We ran r2SCAN on ScCo$_{4}$Ge$_{6}$ (No. 166) and found that its atomic volume is 14.2 Å³ per atom. We ran r2SCAN on M23C6-type Mo$_{2}$Cr$_{21}$C$_{6}$ and found that its atomic volume is 10.6 Å³ per atom. We ran r²SCAN+rVV10 on CoC$_{2}$PO$_{4}$NH$_{6}$ (No. 2) and found that its atomic volume is 8.7 Å³ per atom. In the lab, CoC2PO4NH6 (P-1) shows a volume of 9.06 Å³/atom (293 K, diffraction). We ran HSE06 on YMoO$_{3}$ (No. 62) and found that its atomic volume is 12.1 Å³ per atom.